Simulation summary

optB88-vdW gives Lu3FeSb [Pm-3m] (remark: without LO-TO splitting) a highest zone-center phonon of 163 cm⁻¹.
SevenNet-l3i5 (machine-learned potential) predicts that Ba2Mg2Te3Se [Pm] has a transverse speed of sound in a polycrystal of 1.627 km/s and an elastic Debye temperature of 169.7 K.
GGA-PBEsol predicts that MgCu2SiS4 [I-42m] ((001)-plane biaxial strain: +2.25%) has a calculated smallest direct gap of 1.545 eV. When unstrained MgCu2SiS4 (orthorhombic, Pmn21) is measured, the band gap is 3.2 eV.
HISS predicts that Sr2CuZn [R3m] has a volume of 34.1 Å³ per atom.
PET-MAD-S 1.6+D3(BJ) (machine-learned potential) gives HfTi2S6 [P-31m] (-1.5% (0001) biaxial strain, out-of-plane dimension fixed) an energy relative to the unstrained cell of 5.192 meV/atom and a mean in-plane stress, positive in tension of -2.853 GPa.
r²SCAN predicts that Mg3ZrIr4 [P4/mmm] has a density of states within about 0.2 eV of the Fermi level of 0.329 states/eV per atom.
r2SCAN+D3(BJ) predicts that Bi2O2Se (bismuth oxyselenide) [I4/mmm] has a volume of 18.3 Å³ per atom. In experiments on it, the volume is 18.49 Å³/atom (diffraction).
r²SCAN predicts that Ga4NSbPAs [I-4] has a density of 5.418 g/cm³, a mean distance to the nearest neighbour of 2.190 Å, a lattice constant a of 5.460 Å, a lattice constant c of 10.70 Å, a mean distance from P to its 4 nearest neighbours of 2.359 Å and a mean distance from Sb to its 4 nearest neighbours of 2.566 Å.